Ir1 Ni1 Si1 (No. 129), pressure: 3 GPa
functional: PBEsol
density of electronic states g(E) within roughly 0.2 eV on either side of the Fermi level: 0.768 states/eV per atom

Hg1 Pb3 Sn2 Te6 (No. 12)
functional: vdW-DF2
V/N: 37.7 Å³ per atom

Hg2 Pb1 Te3 (No. 164)
functional: PBEsol+D3(BJ)
density of electronic states g(E) within roughly 0.2 eV on either side of the Fermi level: 0.338 states/eV per atom

Co8Fe4GaSi3 (Pm-3m)
functional: PBEsol
heat of formation: -0.37 eV per atom

Be4ZnTe5 (I-4m2)
functional: GFN1-xTB (tight binding)
shear modulus (VRH average): 48.66 GPa
polycrystalline Young's modulus (Hill): 121.3 GPa
elastic constant C11: 156.7 GPa
elastic constant C12: 26.36 GPa
elastic constant C13: 56.42 GPa
elastic constant C33: 125.1 GPa

Co2 Hf1 Ir2 Tl2 Zr1 (No. 115)
functional: HSE06
density of electronic states g(E) within roughly 0.2 eV on either side of the Fermi level: 0.328 states/eV per atom
spin polarization around the Fermi energy: 48.50 %
maximum local spin moment: 1.733 Bohr magnetons

In4N2AsSb (P-4m2), +1% uniaxial strain along [100]
functional: GAM
density of electronic states g(E) within roughly 0.2 eV on either side of the Fermi level: 0.249 states/eV per atom

dimolybdenum carbide (Mo2C) (No. 62)
functional: r2SCAN
589 nm reflectivity: 54.24 %
refractive index n (λ = 589 nm): 3.534
extinction coefficient at 589 nm: 3.215
refractive index n (λ = 193 nm): 1.920
extinction coefficient at 193 nm: 2.451

Co3 Ge1 Nb2 (No. 194)
functional: PBEsol
heat of formation: -0.38 eV per atom

Co1 Cu4 Nb1 (No. 216), (001)-plane biaxial strain: +3%, cell clamped out of plane
functional: BEEF-vdW
remark: doubtful: the average over energy may be far from the value at the Fermi level itself, and can even change the other way
density of electronic states g(E) within roughly 0.2 eV on either side of the Fermi level: 0.414 states/eV per atom

CdPo (F-43m)
functional: optB88-vdW
V/N: 40.3 Å³ per atom
measured: volume 37.01 Å³/atom (diffraction)

Hg1 Pb2 S2 Te1 (No. 119)
functional: HSE06
calculated VBM–CBM gap: 0.88 eV